r²SCAN+rVV10 run on GaAlSi2As2 (P63mc), (11-20) surface finished: IP = 5.21 eV
r²SCAN run on Rb7Hf2Re3O12(BO3)4 (No. 143) finished: ΔE_f = -2.42 eV per atom
Boltzmann equation in r²SCAN+U run on NiGa2O4 (nickel gallate) (No. 74) finished: relative contribution of phonon coherences to the lattice thermal conductivity at 300 K (BTE, r2SCAN+U) = 1.24 %, mean phonon Γ/ω (r2SCAN+U, 300 K) = 1.1 %
derived from AMSET without the carriers' screening of phonons (r²SCAN's bands fitted to HSE06's, with spin-orbit coupling), and from the phonons' Boltzmann equation (r²SCAN+rVV10) run on CuGaTeSe (Cc), temperature: 300 finished: ZT_max (p-type, T = 600 K, κ_ph scaled from 300 K) = 0.29
r²SCAN run on Ag2ZnSiO4 (No. 20) finished: vertical energy gap from the conduction band edge to the next band up = 3.23 eV, minimum VB1–VB2 splitting over states near the VBM = 0.00 eV, m_h* along the lightest direction = 2.18 m0, maximum eigenvalue of the hole effective-mass tensor = 7.18 m0, splitting between the spin-up and spin-down valence band maxima = 0.00 eV, splitting between the top two valence bands at the VBM = 0.02 eV
r²SCAN run on vaterite lutetium borate (No. 15), (010) surface plane finished: surface energy per unit area = 0.95 J/m^2
rev-vdW-DF2 run on (SF3)(BF4) (trifluorosulfonium tetrafluoroborate) (No. 62) finished: cell volume per atom = 13.2 Å³ per atom; vs experimental value: volume 13.77 Å³/atom (diffraction)
r²SCAN run on Si2C (disilicon carbide) (No. 33) finished: cell volume per atom = 13.1 Å³ per atom
r²SCAN run on CoF2 (cobalt(II) fluoride) (No. 205) finished: bulk modulus = 131 GPa; vs experimental value: CoF2 (P42/mnm): bulk modulus 102 GPa
r²SCAN run on ordered Sr0.5Ca0.5Ta1.5Nb0.5Si4O14 (No. 1) finished: net magnetic moment μ = 0.00 Bohr magnetons per atom
r²SCAN with independent particles and HSE06's gap, at long wavelengths run on Mg3Al4C4S (P63/mmc), gap: HSE06, wavelength: 633, thickness: 500 finished: long-wavelength refractive index (IPA) = 2.56, zero-frequency birefringence at the independent-particle level = 0.134
r²SCAN+rVV10 run on InGe3SbTe5 (No. 160) finished: net magnetic moment μ = 0.00 Bohr magnetons per atom